First-principles data

Task: estimate the HSE result for BeHg₂Se₂Te (Imm2).
Answer: calculated Eg^dir 0.856 eV and hole effective mass (harmonic mean over directions) 0.165 m₀

Task: estimate the GGA-PBEsol result for Ir₂TiAl₄ (R-3m) (on the lattice of Ir2CuAl4).
Answer: density of states N(E) averaged over approximately EF ± 0.2 eV 0.326 states/eV per atom

Task: estimate the SCAN+rVV10 result for PdPt₃S₈ (P-3m1).
Answer: ΔHf -0.5 eV/atom

Q: What does evGW0@r2SCAN give for Nb2Os3Sn2 (R3m)?
A: The calculated Eg^dir is 0.869 eV.

Q: What does r²SCAN give for Ba₂SrCa₇Mg₂ (I4mm)?
A: The minimum optical phonon frequency ω_min at the Γ point (imaginary modes negative) is 44.45 cm⁻¹.

Task: estimate the LDA result for LaN₂ (I4/mmm).
Answer: density of states N(E) averaged over approximately EF ± 0.2 eV 0.641 states/eV per atom and mean carrier speed at the Fermi energy 4.732 10⁵ m/s

Task: estimate the GGA-PBEsol result for Ni₂B (I4/mcm) (at 3 GPa).
Answer: V/N 8 Å³ per atom
In the lab, Ni2B (I4/mcm) at ambient pressure shows a volume of 8.82 Å³/atom (diffraction).

Task: estimate the HSE result for NbRh₂Pt (P4/mmm).
Answer: calculated band gap 0.0 eV